formula	symmetry	system	theory	remark	result	experiment
tetragonal Bi2HfSrSb4	P4/mmm, tetragonal	pressure: 4 GPa	MACE-MPA-0 (machine-learned potential)	-	volume 26.5 Å³ per atom	-
orthorhombic AlIn4Sb5	Imm2, orthorhombic	pressure: 0.5 GPa	PBEsol	-	longest distance from In to its first shell of neighbours 2.818 Å; change in volume -1.153 %	-
alpha-germanium monotelluride	R3m, rhombohedral	pressure: 3 GPa	LDA	-	calculated band gap 0.18 eV	GeTe (distorted rock salt, R3m) at ambient pressure: band gap 0.6 eV
Pt2SSe3	-	atomically thin sheet, +1% in-plane biaxial strain	LDA	-	calculated smallest direct gap 1.461 eV	-
LuScSi2O7	C2	at 2 GPa	r²SCAN	-	longest distance from Lu to its first shell of neighbours 2.325 Å; change in volume -1.197 %	-
cubic CuNi	Pm-3m, cubic	-	PBEsol	doubtful	density of states within about 0.2 eV of the Fermi level 1.229 states/eV per atom; spin polarisation near the Fermi level -36.14 %; Young's modulus (Hill average) 122.5 GPa; elastic constant C11 195.6 GPa; elastic constant C12 192.1 GPa; Poisson's ratio (Hill average) 0.394	Cu0.5Ni0.5 (alloy, Fm-3m): Young's modulus 200 GPa (film, homogeneous annealed foil, (111) texture, in-plane, microtensile test)
rhombohedral AlGaSc2Se6	R3, rhombohedral	-	PBEsol	-	elastic Debye temperature 291.5 K	-
trigonal Hg8NaK3	P3m1, trigonal	-	PBE	-	calculated band gap 0.00 eV	-
CaFe2O4	I41/amd	-	MS2	-	largest spin moment on one atom 1.039 μB	CaFe2O4 (Pnma): ordered moment 4 μB (for Fe, 4.2 K)
tetragonal ZrZnMnO4	P4_322, tetragonal	-	PBE+U	-	lattice constant a 6.330 Å; lattice constant c 8.850 Å	-
tetragonal Ni2CaGe2	I4/mmm, tetragonal	-	LDA	-	density of states within about 0.2 eV of the Fermi level 0.598 states/eV per atom	-
C15 ZrFe2	Fd-3m	-1.5% uniaxial strain along [110]	PBEsol	-	magnetic moment 0.97 μB per atom	unstrained ZrFe2 (cubic Laves, Fd-3m): saturation moment per atom 1.04 μB (polycrystal, 4.2 K, saturation magnetization)
hexagonal PbHgCaSe3	P-6, hexagonal	-	PBE	doubtful: the gap is so narrow that the bands may be inverted	electron effective mass 0.85 electron masses	-
BaSrMn2O6	P-6m2	-2.4% uniaxial strain along [1-100]	rSCAN	not the ground state	largest spin moment on one atom 2.782 μB	-
calcite-type sodium nitrate	-	pressure: 6 GPa	r²SCAN	doubtful	electron effective mass 2.80 electron masses	-
tetragonal Co6NbTa	P4/mmm, tetragonal	-	MACE-MPA-0 (machine-learned potential)	without LO-TO splitting	highest zone-center phonon 240 cm⁻¹	-